[r2SCAN+D3(BJ)-ATM] TiRuO3 (R-3), neutral B interstitial, 40-atom cell: cell spin magnetic moment = 1 μ_B, maximum spin magnetic moment on a single atom = 0.498 μ_B
[TASK] Y3NO3 (R-3m), C substituting for N, 1 in 4: cell spin magnetic moment = 1 μ_B, maximum spin magnetic moment on a single atom = 0.383 μ_B
[WC] L12 FePd3 (Pm-3m), Au substituting for Pd, 1 in 24 (remark: doubtful): cell spin magnetic moment = 32.99 μ_B
[DFT (r2SCAN)] Cs2CuMnI5Cl (Fmm2): cell volume per atom = 38.7 Å3/atom
[r2SCAN+SOC] YPt2Cu2 (I4/mmm), neutral Cu interstitial, 25-atom cell, from the pure elements (remark: doubtful: it includes the strain energy of another functional's geometry): formation energy E_f = 0.59 eV
[DFT (PBEsol)] Rh2PtNi intermetallic (P4/mmm), Pt-site Ir, 1/8 substitution (remark: doubtful: the average over energy may be far from the value at the Fermi level itself, and can even change the other way): spin polarisation in the vicinity of the Fermi level = -15.50 %
[rVV10] Ge2SbSe3 (P-1): N(E) within ~0.4 eV of EF = 0.239 states/eV per atom
[DFT (PBEsol)] ordered In0.5Al0.5As0.5Sb0.5 (R3m), neutral As monovacancy (next to 3 Al and 1 In), 32-atom supercell, elemental reference states: formation energy E_f = 2.92 eV
[DFT (PBEsol)] CeOBiS2(100) surface (P4/nmm), film 8.1 angstroms in thickness: magnetic moment per atom = 0.12 μ_B/atom
[DFT (PBEsol)] Sr2ZnPAs(100) surface (Cmc21), film 6.3 angstroms in thickness: avg. NN distance rNN = 2.619 Å, distance between the top and bottom atomic planes of the slab = 4.537 Å, minimum distance between any two atoms = 2.286 Å
[DFT (PBEsol)] W3OsS4 (tungsten osmium sulfide) (P-1): formation energy = -0.28 eV/atom
[HISS] Mn3Fe4 intermetallic (R3), Fe-site Pt (site 2 of 2), 1/20 substitution: N(E) within ~0.4 eV of EF = 0.310 states/eV per atom, spin polarisation in the vicinity of the Fermi level = -18.55 %, cell spin magnetic moment = 122 μ_B, maximum spin magnetic moment on a single atom = 4.282 μ_B
[DFT (PBEsol)] CsTbS2 (cesium terbium sulfide) (R-3m): a-axis lattice constant = 4.057 Å, unit-cell parameter c = 23.75 Å, theoretical density = 5.240 g cm⁻³, avg. NN distance rNN = 2.924 Å, minimum distance between any two atoms = 2.755 Å; vs observed: a = 4.102, c = 24.004 Å
[SevenNet-l3i5 (machine-learned potential)] Co2WSi2 (Fmmm): cell volume per atom = 12.4 Å3/atom
[DFT (r2SCAN)] Ta8Ga intermetallic (Immm): calculated Eg = 0.00 eV
[PBEsol+DMFT] Fe15Pd intermetallic (Pm-3m): largest lasting magnetic moment of any d shell in the paramagnetic regime = 2.087 μ_B, largest instantaneous d-electron local moment = 2.512 μ_B